Within PBEsol, ordered HgS₀.₃₇₅Se₀.₁₂₅Te₀.₅ (space group #156) is found to have a cell volume per atom of 30.3 Å³/atom.
Experimentally, VB2 (P6/mmm) has a volume of 7.93 Å³/atom (295 K, diffraction). AlB2-type VB2 (space group P6/mmm) was studied in rSCAN, where its cell volume per atom equals 7.8 Å³/atom.
Within rMS-RPBEl, Sc₃GeTe₂ (space group #164) is found to have a cell volume per atom of 24.4 Å³/atom.
Mg2Cd2STe3 (space group Cm) (at 0.5 GPa) was studied in HSE06, where its cell volume per atom equals 31.2 Å³/atom.
Within r²SCAN, Y2Ga3N5 (space group Imm2) is found to have a cell volume per atom of 12.8 Å³/atom.
Sn₃Zn₃Te₅Se (space group #8) was studied in vdW-DF2, where its cell volume per atom equals 37.2 Å³/atom.
Within r2SCAN+rVV10, FeAl3 (space group P42/mnm) is found to have a cell volume per atom of 15.2 Å³/atom.
ordered Sr₀.₂₅Ca₀.₇₅ClBr (space group #8) was studied in optB88-vdW, where its cell volume per atom equals 29.2 Å³/atom.